Simulation summary

HSE06 predicts that NaH (space group F-43m) has a calculated direct band gap of 5.38 eV. r2SCAN gives Sr2SiO4 (space group Fddd) (no spin) a formation energy of -3.24 eV atom⁻¹. In experiments on Sr2SiO4 (phase not stated), the formation enthalpy is -2304.5 kJ/mol (298 K). PBE predicts that Ta5WC4 (space group R3m) has a ρ of 14.88 g cm⁻³, an energy above the lowest-energy combination of other phases of 43 meV/atom, an E_coh of 8.58 eV atom⁻¹ and an electronic DOS g(EF) of 0.28 per eV per atom. HSE06 predicts that NaBiHf2O6 (space group R3) has a formation energy of -2.70 eV atom⁻¹. r2SCAN gives Sr2Mn2BiAs3 (space group Pm) a calculated direct band gap of 0.32 eV. r2SCAN gives LiCr2Be3 (space group P63/mmc) a ρ of 3.64 g cm⁻³, an energy above the lowest-energy combination of other phases of 251 meV/atom, an E_coh of 3.27 eV atom⁻¹ and an electronic DOS g(EF) of 0.61 per eV per atom. r2SCAN gives ScIrSi2 (space group Pnma) a formation energy of -0.94 eV atom⁻¹. r2SCAN gives NaLuSi2O6 (space group C2/c) a formation energy of -3.15 eV atom⁻¹. r2SCAN gives KCaF3 (space group P4/mmm) a total magnetic moment per atom of 0.00 Bohr magnetons per atom. r2SCAN gives gamma-MgAgSb an average volume per atom of 23.9 A^3/atom. As measured, MgAgSb (I-4c2) has a volume of 22.27 Å³/atom (diffraction). r2SCAN predicts that GdAgSb2 (space group P4/nmm) has a largest local moment of 7.08 μ_B, a magnetic polarization J of 0.00 T, a modulus of the electron spin polarization P(EF) of 0.0 % and a ferromagnetic stabilization energy relative to the lowest competing magnetic order of -6 meV per magnetic atom. PBE predicts that Rb4Fe2S5 (space group P-1) has a calculated direct band gap of 1.08 eV. PBE gives vacancy-ordered double perovskite Rb2TiCl6 a formation energy of -1.86 eV atom⁻¹. Measurements on it find a formation enthalpy of -1767 kJ/mol. r2SCAN predicts that NbCo4Al3Ge (space group R3m) has a total magnetic moment per atom of 0.04 Bohr magnetons per atom. HSEsol predicts that β-BaCu2S2 has a calculated direct band gap of 1.31 eV and a ρ of 5.87 g cm⁻³. In experiments on BaCu2S2 (α, Pnma), the band gap is 2.3 eV. r²SCAN fit to orders, Monte Carlo predicts that RbKFe2O4 (space group C2221) (transition: Curie) has a Curie temperature from exchange parameters fitted to energies of magnetic configurations of 1148 K. vdW-DF-cx predicts that AgNb2Se4 (space group P3m1) has a total magnetic moment per atom of 0.00 Bohr magnetons per atom. r²SCAN+rVV10 predicts that Mn(OH)Br (space group P3m1) has an average volume per atom of 14.5 A^3/atom. r²SCAN+rVV10 gives SrZr2N2Br4 (space group P21/m) a formation energy of -2.03 eV atom⁻¹. r²SCAN+U predicts that NaNi2O4 (space group P2/m) has an average volume per atom of 10.0 A^3/atom. r²SCAN+rVV10 gives NaCl-type ScS a calculated band gap of 0.00 eV. Measurements on it find a band gap of 0 eV (a metal, no gap). r2SCAN predicts that Li2LaGe2 (space group I4/mmm) has a ρ of 4.81 g cm⁻³, an E_coh of 3.65 eV atom⁻¹ and an electronic DOS g(EF) of 0.272 per eV per atom. HSE06 gives Tl2AuSbSe4 (space group I-42m) a calculated band gap of 0.89 eV. r2SCAN gives CdClF (space group P4/nmm) an average volume per atom of 17.2 A^3/atom.